First-principles data

Formula  Symmetry  Theory  Cell volume per atom [Å3/atom]  experiment
WO3  P4/nmm  MACE-MPA-0 (machine-learned potential)  14  volume 13.83 Å³/atom (diffraction)
Li4SeS  P4/mmm  DFT-PBE  17  -
chalcopyrite CuInTe2  -  RPBE  33  volume 29.33 Å³/atom (diffraction)
SnSi3O8  C2  DFT-r2SCAN  15  -
MgZn2S3  Cm  DFT (LDA)  20  -
In5As3Sb2  R3m  DFT-PBEsol  31  -
In2Ga3P5  Cm  DFT-PBE  23  -
Cu2Sb  P4/nmm  PET-OMat-S (machine-learned potential)  16  volume 16.28 Å³/atom (diffraction)
WTiO4  Cmmm  optB88-vdW  11  -
Co2PtAl  Pmmm  DFT-PBEsol  12  -
KSn4P3O12  R3c  DFT-r2SCAN  17  volume 16.74 Å³/atom (293 K, diffraction)
Rb3Au3Sb2  R-3m  DFT (LDA)  29  volume 32.49 Å³/atom (diffraction)